At the HSE06 level, Ge3SiC2 (Imm2) (remark: doubtful: it includes the strain energy of another functional's geometry) shows an enthalpy of formation of 0.98 eV per atom.
According to r²SCAN, V4Re5 (I4/mmm) has an enthalpy of formation of -0.34 eV per atom.
According to rVV10, Pt2Cu3 (R-3m) has a density of electronic states g(E) within roughly 0.2 eV on either side of the Fermi level of 0.494 states/eV per atom.
At the MACE-MPA-0 (machine-learned potential) level, SnGe3Te4 (Pmmm) (P = 1 GPa) shows a V/N of 27.9 Å³/atom.
According to HSE06, W2Ru3Ni (Cm) (biaxial ε∥ = -1.2%, (100) plane) has a density of electronic states g(E) within roughly 0.2 eV on either side of the Fermi level of 0.714 states/eV per atom, a strain-induced change in total energy of 3.667 meV/atom and a mean in-plane stress (negative in compression) of -3.609 GPa.
At the PBEsol level, SrAu2ZnSn (F222) (F222 order) shows a theoretical E_gap of 0.00 eV.
As measured, AgAlSe2 (chalcopyrite, I-42d) has a band gap of 2.55 eV. At the HSE06 level, AgAlSe2 (Pna21) shows a theoretical lowest direct band-gap energy E_dir of 2.434 eV and a directional harmonic mean hole mass ⟨1/mh*⟩⁻¹ of 0.537 m0.
In experiments on ZrO2 (monoclinic, P21/c), the smallest direct gap is 5.3 eV (electron energy loss spectroscopy). At the evGW0@PBEsol level, orthorhombic-I zirconium oxide shows a theoretical lowest direct band-gap energy E_dir of 5.670 eV.
At the GAM level, Pd2CuSn4 (R-3m) (+3% biaxial strain in the (11-20) plane) shows a theoretical E_gap of 0.00 eV.
At the LAK level, NiAgCuAl (Pmmm) (biaxial ε∥ = +2%, (001) plane) shows a density of electronic states g(E) within roughly 0.2 eV on either side of the Fermi level of 0.417 states/eV per atom and a mean carrier speed at the Fermi energy of 6.033 10⁵ m/s.
According to r²SCAN, La2YScGa4 (P4/mmm) has a V/N of 23.6 Å³/atom.
According to PBEsol, YMnFeSi2 (F222) (P = 6 GPa) has a theoretical E_gap of 0.00 eV.
According to vdW-DF-C09, BaLa2ZnS5 (I4/mcm) has a theoretical lowest direct band-gap energy E_dir of 1.300 eV.
At the PBEsol+D3 level, AgCuS (Cmcm) (-2% biaxial strain in the (001) plane) (remark: doubtful: it relaxed to a cell whose proportions differ from the given one's by over 8%; without LO-TO splitting) shows a top zone-centre optical mode of 377 cm⁻¹.
According to r2SCAN+rVV10, K2MgCoH6 (P-3m1) has a density of electronic states g(E) within roughly 0.2 eV on either side of the Fermi level of 0.293 states/eV per atom.
At the PET-OMAD-S (machine-learned potential) level, ZnGaSnAs3 (Imm2) shows a modulus of rigidity (Hill average) of 30.22 GPa, a polycrystalline Young's modulus (Hill) of 77.36 GPa, a Poisson's ratio νH in the Hill approximation of 0.280, a polycrystalline longitudinal sound velocity of 4.260 km s⁻¹, a vt (polycrystal) of 2.355 km s⁻¹ and a Debye temperature derived from elastic moduli of 269.7 K.
At the PBEsol level, B6As5Sb (Pm) (-3% biaxial strain in the (100) plane, other dimensions held) shows an electron band mass of 0.31 m0.
At the PBEsol level, GeSiO4 (F-43m) shows a theoretical lowest direct band-gap energy E_dir of 4.247 eV.
At the LDA level, TiSnTaSe6 (P3m1) (remark: doubtful: it includes the strain energy of another functional's geometry) shows an enthalpy of formation of -0.71 eV per atom.
According to PBEsol, LaRh2O6 (P-31m) (+2.4% biaxial strain in the (10-10) plane, other dimensions held) has a density of electronic states g(E) within roughly 0.2 eV on either side of the Fermi level of 0.531 states/eV per atom, a spin polarization ratio near the Fermi energy of -10.02 %, a maximum site-projected spin moment of 0.765 μB, a strain-induced change in total energy of 12.51 meV/atom and a mean in-plane stress (negative in compression) of 6.486 GPa.
When unstrained CuAlO2 (P63/mmc) is measured, the volume is 9.99 Å³/atom (diffraction). At the SevenNet-0 (machine-learned potential) level, 2H-CuAlO2 (P63/mmc) (+1% biaxial strain in the (10-10) plane) shows a V/N of 10.4 Å³/atom.
At the PBEsol level, HfTa4W5 (P4/mmm) shows a V/N of 16.8 Å³/atom.
According to HSE06, Ba5Sb2OSe (P4/mmm) (at the lattice parameters of Ba5Bi2OSe) has a theoretical E_gap of 1.20 eV.
At the PBEsol level, CdZn3Se4 (P-4m2) shows an enthalpy of formation of -0.63 eV per atom.
According to RPA@r2SCAN, KZrS2 (R-3m) has an enthalpy of formation of -1.78 eV per atom.
According to HSE06, AgGaSTe (Ima2) (P = 4.5 GPa) has a theoretical E_gap of 1.30 eV.
According to PBEsol, Cd3HgS4 (Amm2) has a V/N of 26.3 Å³/atom.
According to vdW-DF2, Pt2Mg3 (P-3m1) has an enthalpy of formation of -0.91 eV per atom.
According to HSE06, Mg2Hg3Zn2Te7 (R3m) (biaxial ε∥ = -1.5%, (10-10) plane) has a theoretical lowest direct band-gap energy E_dir of 0.921 eV.
According to rVV10, C4H12F4O2Se2Sn2 (P-1) (ε_[100] = +1.2%, uniaxial) has a theoretical E_gap of 3.42 eV.
At the PBEsol level, niobium oxide arsenate (P4/nmm) shows a minimum optical phonon frequency ω_min at the Γ point (imaginary modes negative) of -70.92 cm⁻¹, a one-third of the trace of the high-frequency dielectric tensor of 4.482, a direction-averaged n(0) of 2.117 and a double refraction (ne − no) of -0.043.
At the r²SCAN level, C4H7I2NTe2 (Cc) (ε_[001] = +1.2%, uniaxial) shows a directional harmonic mean hole mass ⟨1/mh*⟩⁻¹ of 2.980 m0, a strain-induced change in total energy of 0.074 meV/atom and a tension-positive uniaxial stress of 0.113 GPa.